DFT results

Q: What does PBE+D3(BJ) give for InSb (P4/nmm) (on the lattice of InBi)?
A: The mean distance to the closest neighbouring atom is 3.051 angstrom and the average distance from the Sb site to its 4 nearest neighbors is 3.051 angstrom.

Measurements on HfN (Fm-3m) find a volume of 11.53 Å³/atom (diffraction).
Q: What does optB86b-vdW give for rocksalt HfN?
A: The V/N is 11.5 Å³ per atom.

Q: What does DFT-LDA give for a freestanding sheet of WHfS$_{3}$Se (in the WMoS$_{3}$Se lattice)?
A: The calculated VBM–CBM gap is 0.00 eV.

Task: estimate the PET-OMAD-S (machine-learned potential) result for Nb$_{4}$Zr$_{2}$C$_{3}$ (No. 12).
Answer: Voigt–Reuss–Hill shear modulus 57.07 GPa, Hill Young's modulus E$_{H}$ 153.0 GPa, Poisson's ratio (Voigt–Reuss–Hill average) 0.341, longitudinal acoustic velocity (polycrystalline average) 5.647 km s⁻¹, shear sound speed (polycrystalline) 2.776 km s⁻¹ and Debye temperature from elastic constants 378.8 K